Task: estimate the PET-MAD-S 1.6+D3(BJ) (machine-learned potential) result for rhombohedral ordered Mg0.5Hg0.25Zn0.25S in R3m.
Answer: GH 19.20 GPa, isotropic Young's modulus in the Voigt–Reuss–Hill (VRH) scheme 52.25 GPa, c11 92.17 GPa, c12 47.17 GPa, c13 44.58 GPa and c33 108.0 GPa

Q: What does SevenNet-0 (machine-learned potential) give for tetragonal W4VRu in P4/mmm?
A: The GH is 31.86 GPa, the isotropic Young's modulus in the Voigt–Reuss–Hill (VRH) scheme is 92.38 GPa, the c11 is 357.7 GPa, the c12 is 285.9 GPa, the c13 is 279.4 GPa and the c33 is 351.8 GPa.

Task: estimate the HSE06 result for cubic Sc4FeRu3 in Im-3m (remark: doubtful).
Answer: GH 8.80 GPa, isotropic Young's modulus in the Voigt–Reuss–Hill (VRH) scheme 25.85 GPa, highest zone-center phonon frequency of the computed cell 305.9 cm-1, ΔH_mix relative to ScFe (Pm-3m) and ScRu (Pm-3m) -45.52 meV per atom, νH 0.470 and aggregate compressional wave velocity VP 4.800 km/s

Q: What does PET-OMat-S (machine-learned potential) give for tetragonal TiSi3C4 in P-4m2?
A: The GH is 84.77 GPa, the isotropic Young's modulus in the Voigt–Reuss–Hill (VRH) scheme is 221.2 GPa, the c11 is 407.1 GPa, the c12 is 32.63 GPa, the c13 is 122.3 GPa and the c33 is 330.8 GPa.

Q: What does MACE-MPA-0 (machine-learned potential) give for cubic Ti2CrFe in Fm-3m?
A: The GH is 81.88 GPa, the isotropic Young's modulus in the Voigt–Reuss–Hill (VRH) scheme is 214.7 GPa, the c11 is 348.7 GPa, the c12 is 109.8 GPa, the c44 is 63.33 GPa and the νH is 0.311.

Q: What does MACE-MPA-0 (machine-learned potential) give for Pd2Si in R-3m?
A: The GH is 49.10 GPa, the isotropic Young's modulus in the Voigt–Reuss–Hill (VRH) scheme is 132.9 GPa, the energy difference ΔE with respect to the P-62m phase is 84.42 meV per atom, the νH is 0.353, the aggregate compressional wave velocity VP is 4.951 km/s and the polycrystalline shear wave velocity is 2.360 km/s.

Task: estimate the PET-OMAD-S (machine-learned potential) result for rhombohedral BaCaAuGa in R3m.
Answer: GH 10.35 GPa, isotropic Young's modulus in the Voigt–Reuss–Hill (VRH) scheme 27.52 GPa, c11 58.61 GPa, c12 27.70 GPa, c13 17.52 GPa and c33 26.06 GPa

Task: estimate the Stillinger-Weber (force field) result for rhombohedral ordered ZnS0.2Te0.8 in R3m.
Answer: GH 26.77 GPa, isotropic Young's modulus in the Voigt–Reuss–Hill (VRH) scheme 71.15 GPa, c11 115.5 GPa, c12 57.04 GPa, c13 45.31 GPa and c33 101.3 GPa

Task: estimate the MACE-MPA-0 (machine-learned potential) result for rhombohedral In2Al5Sb7 in R3m.
Answer: GH 21.86 GPa, isotropic Young's modulus in the Voigt–Reuss–Hill (VRH) scheme 56.83 GPa, c11 80.96 GPa, c12 32.03 GPa, c13 27.68 GPa and c33 89.41 GPa

Task: estimate the PET-OMat-S (machine-learned potential) result for tetragonal Ga2GeTe in I-42d.
Answer: GH 26.13 GPa, isotropic Young's modulus in the Voigt–Reuss–Hill (VRH) scheme 64.60 GPa, c11 65.02 GPa, c12 29.60 GPa, c13 28.15 GPa and c33 65.40 GPa

Task: estimate the GFN1-xTB (tight binding) result for tetragonal Cu2ZnCl4 in P-42m.
Answer: GH 8.26 GPa, isotropic Young's modulus in the Voigt–Reuss–Hill (VRH) scheme 22.31 GPa, c11 29.59 GPa, c12 19.13 GPa, c13 22.71 GPa and c33 38.33 GPa

Q: What does MACE-MPA-0 (machine-learned potential) give for tetragonal ordered Mg0.25Cd0.25Hg0.5Te in P-42m?
A: The GH is 13.21 GPa, the isotropic Young's modulus in the Voigt–Reuss–Hill (VRH) scheme is 35.23 GPa, the highest zone-center phonon frequency of the computed cell is 215.4 cm-1, the ΔH_mix relative to MgCd3Te4 (P-43m) and MgHg3Te4 (P-43m) is 0.838 meV per atom, the νH is 0.334 and the aggregate compressional wave velocity VP is 2.977 km/s.

Task: estimate the PET-OMAD-S (machine-learned potential) result for monoclinic ordered PtSi0.75Ge0.25 in Pm.
Answer: GH 59.36 GPa, isotropic Young's modulus in the Voigt–Reuss–Hill (VRH) scheme 160.5 GPa, highest zone-center phonon frequency of the computed cell 401.3 cm-1, ΔH_mix relative to PtSi (Pnma) and PtGe (Pnma) 4.537 meV per atom, νH 0.352 and aggregate compressional wave velocity VP 4.500 km/s

Q: What does PBEsol give for orthorhombic ordered HgS0.5Se0.5 in Pmc21?
A: The GH is 14.39 GPa, the isotropic Young's modulus in the Voigt–Reuss–Hill (VRH) scheme is 39.72 GPa, the νH is 0.380, the aggregate compressional wave velocity VP is 3.075 km/s, the polycrystalline shear wave velocity is 1.353 km/s and the Debye temperature from elastic constants is 151.5 K.

Task: estimate the SevenNet-0 (machine-learned potential) result for orthorhombic MgSiO3 in Ibam.
Answer: GH 32.80 GPa, isotropic Young's modulus in the Voigt–Reuss–Hill (VRH) scheme 90.15 GPa, highest zone-center phonon frequency of the computed cell 1075 cm-1, νH 0.374, aggregate compressional wave velocity VP 8.389 km/s and polycrystalline shear wave velocity 3.762 km/s
As measured, MgSiO3 (Pbca) has a Poisson's ratio of 0.215 (295 K, Voigt-Reuss-Hill average of measured elastic constants). As measured, MgSiO3 (Pnma) has a transverse speed of sound of 6.49 km/s (polycrystal, Brillouin scattering). As measured, MgSiO3 (orthorhombic perovskite, Pnma) has a shear modulus of 184 GPa. As measured, MgSiO3 (perovskite, Pnma) has a longitudinal speed of sound of 10.94 km/s (298 K). As measured, MgSiO3 (phase not stated) has a Young's modulus of 90 GPa (ceramic).

Task: estimate the PBEsol result for orthorhombic SnPtSe4 in Imma.
Answer: GH 22.80 GPa, isotropic Young's modulus in the Voigt–Reuss–Hill (VRH) scheme 56.56 GPa, νH 0.240, aggregate compressional wave velocity VP 3.094 km/s and polycrystalline shear wave velocity 1.809 km/s

Task: estimate the PET-OMAD-S (machine-learned potential) result for monoclinic Ba2In2O5 in C2/m.
Answer: GH 35.66 GPa, isotropic Young's modulus in the Voigt–Reuss–Hill (VRH) scheme 92.16 GPa, νH 0.292, aggregate compressional wave velocity VP 4.383 km/s, polycrystalline shear wave velocity 2.375 km/s and Debye temperature from elastic constants 306.5 K

Task: estimate the PET-OMat-S (machine-learned potential) result for monoclinic V4CN in C2/m.
Answer: GH 108.9 GPa, isotropic Young's modulus in the Voigt–Reuss–Hill (VRH) scheme 281.3 GPa, νH 0.292, aggregate compressional wave velocity VP 7.913 km/s, polycrystalline shear wave velocity 4.290 km/s and Debye temperature from elastic constants 645.8 K

Q: What does PET-OMAD-S (machine-learned potential) give for alpha-MgSO4 (at 7.5 GPa)?
A: The GH is 65.78 GPa, the isotropic Young's modulus in the Voigt–Reuss–Hill (VRH) scheme is 163.7 GPa, the νH is 0.244, the aggregate compressional wave velocity VP is 7.694 km/s, the polycrystalline shear wave velocity is 4.475 km/s and the Debye temperature from elastic constants is 682.9 K.

Q: What does PET-OMat-S (machine-learned potential) give for tetragonal LuMo5 in P4/mmm?
A: The GH is 73.15 GPa, the isotropic Young's modulus in the Voigt–Reuss–Hill (VRH) scheme is 192.5 GPa, the c11 is 308.8 GPa, the c12 is 124.1 GPa, the c13 is 108.5 GPa and the c33 is 272.3 GPa.

Task: estimate the PBEsol+D3(BJ)-ATM result for monoclinic Cu2ScAlCl8 in C2.
Answer: GH 8.18 GPa, isotropic Young's modulus in the Voigt–Reuss–Hill (VRH) scheme 20.97 GPa, highest zone-center phonon frequency of the computed cell 480.8 cm-1, ΔH_mix relative to CuScCl4 (I-4) and CuAlCl4 (I-4) 0.940 meV per atom, νH 0.282 and aggregate compressional wave velocity VP 3.041 km/s

Task: estimate the PET-OMAD-S (machine-learned potential) result for trigonal Nb2W3C2N3 in P3m1.
Answer: GH 189.5 GPa, isotropic Young's modulus in the Voigt–Reuss–Hill (VRH) scheme 478.1 GPa, c11 568.0 GPa, c12 199.3 GPa, c13 196.8 GPa and c33 694.4 GPa

Q: What does PBEsol give for tetragonal GdOH in P4/nmm?
A: The GH is 90.53 GPa, the isotropic Young's modulus in the Voigt–Reuss–Hill (VRH) scheme is 223.7 GPa, the c11 is 299.4 GPa, the c12 is 63.80 GPa, the c13 is 80.80 GPa and the c33 is 225.8 GPa.

Task: estimate the PBEsol result for monoclinic Ba2CN2Cl2 in C2/m.
Answer: GH 12.62 GPa, isotropic Young's modulus in the Voigt–Reuss–Hill (VRH) scheme 34.25 GPa, highest zone-center phonon frequency of the computed cell 1996 cm-1, νH 0.357, aggregate compressional wave velocity VP 3.861 km/s and polycrystalline shear wave velocity 1.819 km/s